Al2Ti in Cmcm was studied in PBE, where its theoretical E_gap equals 0.00 eV.

NbZr(001) surface in P2_1/m (17.0 Å film) was studied in PBE, where its theoretical E_gap equals 0.00 eV.

Within PW91, a sheet of MoSeS in P-3m1 (1 layer) is found to have a theoretical E_gap of 1.69 eV. Experimentally, MoSeS (Janus 1H monolayer, P3m1) has an optical gap of 1.75 eV (monolayer, 77 K, photoluminescence).

A nanosheet of SnSTe in P3m1 (1 layer) was studied in PBE+D3(BJ), where its theoretical E_gap equals 0.00 eV.

Within PBE0@PBE, Hf2GeN4 in Imma is found to have a theoretical E_gap of 2.69 eV.

Within HSE06, a nanosheet of MoHfSe2Te2 is found to have a theoretical E_gap of 0.00 eV.

CuBaF4(010) surface in Cmc2_1 (21.4 Å film) was studied in r2SCAN, where its theoretical E_gap equals 0.00 eV.

In2AuAg5 in C222 was studied in PBEsol, where its theoretical E_gap equals 0.00 eV.